* intermetallic Mg4Au3Cu (11-20) [R-3m], 9.1 Å thick film: DFT-PBEsol calculated VBM–CBM gap 0.00 eV
* intermetallic Sc2IrCoGa4 (010) [Amm2], 6.1 Å thick film: HISS calculated VBM–CBM gap 0.00 eV
* Sr3CaSc2Ag8Ge6 [Fmm2]: HISS calculated VBM–CBM gap 0.00 eV
* Hf2Zr3C2N3 [I4/mmm]: HSE12s calculated VBM–CBM gap 0.00 eV
* intermetallic Au2Sn (101) [I4/mmm], 17.0 Å thick film: HSEsol calculated VBM–CBM gap 0.00 eV
* Y2NiZnO6 (yttrium nickel zinc oxide) [R-3], (11-20) surface plane, 8.1 Å thick film: HISS calculated VBM–CBM gap 2.49 eV
* MgCdCoAs2O8 [P1]: DFT-HSE06 calculated VBM–CBM gap 3.22 eV
* HfTi3Si4 [Pmc21]: r²SCAN+rVV10 calculated VBM–CBM gap 0.00 eV
* GaTaO4 [C2/m], (110) surface, 3.6 Å film: HSE12s calculated VBM–CBM gap 5.52 eV [observed: bulk GaTaO4 (P2/c): band gap 4.61 eV (powder, diffuse reflectance)]
* NpH2 (neptunium dihydride) [Fm-3m]: PBEsol+SOC (remark: not the ground state) calculated VBM–CBM gap 0.00 eV
* Cs3H2F (100) [I4/mmm], 8.7 Å thick film: DFT-HSE06 calculated VBM–CBM gap 2.73 eV
* ZrIr2In [I4/mmm], (100) surface, 8.6 Å film: DFT-HSE06 calculated VBM–CBM gap 0.00 eV
* CdS [R3m]: DFT-r2SCAN calculated VBM–CBM gap 1.61 eV [observed: CdS (P63mc): band gap 2.4 eV (bulk)]
* intermetallic PdCuIn4 (100) [I422], 9.9 Å thick film: DFT-HSE06 calculated VBM–CBM gap 0.00 eV
* FeSb2F8 [C2/m]: DFT-HSE06 calculated VBM–CBM gap 3.89 eV
* intermetallic CaPt2Ga2 (100) [I4/mmm], 8.2 Å thick film: DFT-r2SCAN calculated VBM–CBM gap 0.00 eV